DFT results

| formula | case | method | result | experimental value |
|---|---|---|---|---|
| tetradymite-type Bi2Te2Se | silicon-for-selenium substitution (Si(Se)), 1 in every 7 substituted | HSE06+D3(BJ) | theoretical largest E_g near the Fermi energy 0.612 eV | undoped Bi2Te2Se (kawazulite, rhombohedral tetradymite-type, R-3m): band gap 0.3 eV (single crystal, 295 K, infrared reflectance with Kramers-Kronig analysis) |
| beta-aluminum titanate | copper-for-aluminum substitution (Cu(Al)), 1 in every 12 substituted | BEEF-vdW | theoretical largest E_g near the Fermi energy 1.970 eV; theoretical occupied-unoccupied gap 0.586 eV | - |